Calculated properties

Task: estimate the PET-OMat-S (machine-learned potential) result for Al5AsGa2P6 [R3m, no. 160] (at 4 GPa).
Answer: volume per atom 20.3 Å3/atom

Task: estimate the DFT (r2SCAN) result for infinite-layer LaNiO2 ([001] axis strained uniaxially by +0.8%).
Answer: volume per atom 13.2 Å3/atom

Task: estimate the LAK result for KNbO3 [Pm-3m].
Answer: volume per atom 13.3 Å3/atom
Experimentally, KNbO3 (P4mm) has a volume of 12.98 Å³/atom (diffraction).

Task: estimate the DFT (r2SCAN) result for MoO6Y3 [R-3, no. 148] ((10-10) in-plane biaxial strain of +2%) (remark: doubtful: a missing or small moment may come from starting with too little spin, or none).
Answer: volume per atom 13.4 Å3/atom

Task: estimate the DFT (PBEsol) result for Au4Bi4Cu [I-42m, no. 121] (at 6 GPa).
Answer: volume per atom 22.2 Å3/atom

Q: What does DFT (PBEsol) give for As2GaIn3Sb2 [Pmm2, no. 25] ([010] axis strained uniaxially by -1%)?
A: The volume per atom is 29.6 Å3/atom.

Task: estimate the MACE-MPA-0 (machine-learned potential) result for CoLiN [Pmn21, no. 31] ((010) in-plane biaxial strain of +3%).
Answer: volume per atom 10.1 Å3/atom

Q: What does DFT (r2SCAN) give for Cu4In3Pd [P3m1, no. 156]?
A: The volume per atom is 16.9 Å3/atom.

Q: What does rev-vdW-DF2 give for CO2 [Fm-3m, no. 225] (at 4 GPa)?
A: The volume per atom is 7.3 Å3/atom.
When CO2 (Pa-3) at ambient pressure is measured, the volume is 14.82 Å³/atom (150 K, diffraction).

Q: What does r2SCAN+D3(BJ) give for C22H12Te4 [P-1, no. 2]?
A: The volume per atom is 12.8 Å3/atom.

Q: What does DFT (PBEsol) give for Ge2Nb2Si4W [C2/m, no. 12] ([001] axis strained uniaxially by +1%)?
A: The volume per atom is 14.7 Å3/atom.

Task: estimate the MACE-MPA-0 (machine-learned potential) result for BaFeLaMg2 [P4/mmm, no. 123].
Answer: volume per atom 29.3 Å3/atom